Computed values

rVV10 predicts that ordered BCl₁.₅I₁.₅ [Pm] (at 1.5 GPa) has a lowest optical phonon at the zone centre (negative if imaginary) of 32.58 cm⁻¹. DFT-r2SCAN predicts that MgGa2GeN4 [I-42m] (-1% uniaxial strain along [001]) has an energy relative to the unstrained cell of 0.471 meV/atom and a uniaxial stress, positive in tension of -1.287 GPa. DFT-HSE06 gives CoPt₈ [I4/mmm] (at 15 GPa) a theoretical band gap of 0.00 eV. SevenNet-0 (machine-learned potential) predicts that Ta₄WC₂N₃ [P3m1] has a formation energy of -0.53 eV/atom. BEEF-vdW predicts that Ta₄CN [P-3m1] has a density of states within about 0.2 eV of the Fermi level of 0.375 states/eV per atom. rVV10 gives ordered ZrPtSe₃.₅Te₀.₅ [P3m1] (+1.5% uniaxial deformation along [1-100], cell otherwise fixed) a theoretical band gap of 0.00 eV. rVV10 predicts that Sr3PbO4 [I4mm] has a volume of 18.0 Å³/atom. LDA (VWN) gives Zn4SSe2Te [I-42m] (-3% uniaxial strain along [001]) a theoretical band gap of 1.04 eV. r2SCAN+D3(BJ) predicts that yttrium fluoroselenide (YSeF) [P-6m2] has a volume of 18.0 Å³/atom. As measured, YSeF (Pnma) has a volume of 21.28 Å³/atom (diffraction). PET-OMAD-S (machine-learned potential) gives magnesium orthosilicate (Mg₂SiO₄) [Fd-3m] a volume of 9.4 Å³/atom. Experiment gives Mg2SiO4 (Fd-3m) a volume of 9.36 Å³/atom (diffraction). MACE-MPA-0 (machine-learned potential) predicts that LaLu₂Y₃Bi₆ [C2/m] has a bulk modulus of 52 GPa. DFT-PBEsol gives ordered Mg₀.₅Cd₀.₅GeAs₂ [I-4] (remark: doubtful: the gap is so narrow that the bands may be inverted) an electron effective mass of 0.03 m_e. r2SCAN+D3(BJ) predicts that 1T-TaSe2 [P-3m1] (-0.8% uniaxial strain along [11-20]) (remark: without LO-TO splitting) has a highest zone-center phonon of 270 cm-1. vdW-DF3-opt2 predicts that Mg₂TiSn [P4/mmm] has a formation energy of -0.16 eV/atom. MACE-MPA-0 (machine-learned potential) gives Hf2CrMn3 [R-3m] (remark: without LO-TO splitting) a highest zone-center phonon of 340 cm-1. optPBE-vdW predicts that CsNaZnS₂ [C2/c] has a volume of 27.1 Å³/atom. SCAN gives CuCNSe [R3m] a theoretical band gap of 2.07 eV. DFT-r2SCAN predicts that Ir₆Zn₃Al₂Ga [Immm] (strained +2.4% in shear between [001] and [010]) has a density of states within about 0.4 eV of the Fermi level of 0.265 states/eV per atom, an energy relative to the unstrained cell of 3.251 meV/atom and a shear stress of 3.196 GPa. PET-OMat-S (machine-learned potential) predicts that Sc₂NiSb [Amm2] (remark: without LO-TO splitting) has a highest zone-center phonon of 233 cm-1. DFT-r2SCAN predicts that luzonite Cu₃AsS₄ (+3% uniaxial deformation along [100], cell otherwise fixed) (remark: without LO-TO splitting) has a highest zone-center phonon of 312 cm-1. HISS predicts that CdHfN₂ [P3m1] has a theoretical smallest direct gap of 2.952 eV, a hole mass (harmonic mean over directions) of 0.436 m_e, a shear modulus (Hill average) of 75.39 GPa, a Young's modulus (Hill average) of 200.2 GPa, an elastic constant C11 of 356.4 GPa and an elastic constant C12 of 123.7 GPa. DFT-HSE06 predicts that CaZnSi [Imma] has a formation energy of -0.26 eV/atom. PET-MAD-S 1.6+D3(BJ) (machine-learned potential) gives NOCl [P21/c] (at 4 GPa) a volume of 15.6 Å³/atom. LDA+U predicts that VBiO₅ [C2/c] (in the VSbO₅ lattice) has a theoretical band gap of 1.20 eV.